DFT results

DD-r²SCANH with spin-orbit coupling run on Cu2GaAlSe4 in I-4 finished: excess of the smallest direct bandgap over the fundamental bandgap at the DD-r2SCANH level = 0.00 eV
r²SCAN+rVV10 run on LiZnPS4 in I-4, No. 82, (123) surface finished: γ_surf = 0.49 J m⁻²
r²SCAN+rVV10 run on Y2CuS in Cmcm, No. 63 finished: formation enthalpy = -1.29 eV/atom
DFT (r2SCAN) run on TiZn3Ga3 in R-3m, No. 166 finished: shear modulus μ = 54 GPa, Young modulus = 135 GPa
r²SCAN+rVV10 run on Ti3Sn5S12 in Pm, No. 6 finished: compression modulus = 35 GPa
DFT (r2SCAN) run on Be2Ge2AsP3 in C2, No. 5, (210) surface finished: γ_surf = 1.11 J m⁻²
hybrid DFT (HSE06) run on Ba3RuO6 in P2_1/c, No. 14 finished: computed direct band gap = 1.36 eV, computed SOC-corrected band gap = 1.35 eV
the study of a defect (r²SCAN, along one configuration coordinate) run on Cu2GeTeS2 in Imm2, W on Cu's site finished: Huang-Rhys factor of the defect = 85.7
r²SCAN+rVV10 run on tellurantimony (Sb2Te3) finished: mean atomic volume = 32.8 Å^3/atom; vs experimental value: volume 31.97 Å³/atom (302 K, diffraction)
DFT (r2SCAN) run on Sc3In in Pm-3m, No. 221 finished: mean atomic volume = 23.2 Å^3/atom; vs experimental value: Sc3In (P63/mmc): volume 23.13 Å³/atom (diffraction)
hybrid DFT (HSE06) run on Ba(N3)Cl in P2_1/m, No. 11 finished: computed direct band gap = 5.59 eV, computed SOC-corrected band gap = 5.40 eV, calculated density = 3.62 g cm⁻³, formation energy ΔE_cp relative to the most competing phases = 59 meV per atom
DFT (r2SCAN) run on Mn2FeSi in F-43m, No. 216, (110) surface finished: oxygen adsorption energy calculated with the r²SCAN functional = -1.384 eV
DFT (r2SCAN) run on YBiO3 in R3c finished: mean atomic volume = 15.9 Å^3/atom
DFT (r2SCAN) run on Na3GdI6 in C2, (10-1) surface finished: γ_surf = 0.17 J m⁻²
hybrid DFT (HSE06) run on α-K2ZnBr4 finished: computed direct band gap = 4.95 eV, computed SOC-corrected band gap = 4.86 eV
DFT (r2SCAN) run on Sc2Ti2N3 in C2/m, No. 12 finished: net magnetization = 0.16 μ_B/atom
DFT (r2SCAN) run on Bi8PtSi7O28 in P1, No. 1 finished: formation enthalpy = -2.04 eV/atom
r²SCAN+rVV10 run on gamma-Ba4Ta2O9 in P6_3/m, No. 176 finished: shear modulus μ = 35 GPa, Young modulus = 92 GPa
band alignment in G0W0 (on r²SCAN's bands) run on CdZn3Se4 in I-42m, (110) surface finished: G0W0 ionization potential = 6.85 eV, one-shot GW electron affinity at the most stable facet = 4.44 eV
DFT (r2SCAN) run on Nb36PdGa17C18 in P-6m2, No. 187 finished: mean atomic volume = 14.5 Å^3/atom
DFT (r2SCAN) run on LaCu in Pnma, No. 62 finished: net magnetization = 0.00 μ_B/atom
DFT (r2SCAN) run on NaZr4Te8 in R-3m, No. 166 finished: shear modulus μ = 13 GPa, Young modulus = 33 GPa
hybrid DFT (HSE06) run on AgCdGaTe3 in Cm, No. 8 finished: valence band complexity factor N_v*K* from HSE06 = 1.3, minimum effective mass of holes over all directions at the HSE06 level = 0.13 mₑ, largest principal hole effective mass (HSE06) = 1.93 mₑ, smallest HSE06 direct gap between the top two valence bands near the band edge = 0.23 eV, assured hole Fermi surface complexity factor (HSE06) = 1.3, assured DOS mass m_d* for holes from HSE06 = 0.36 mₑ
G₀W₀@r²SCAN run on olivine-type LiMgAsO4 finished: computed E_g^QP (G₀W₀) = 7.32 eV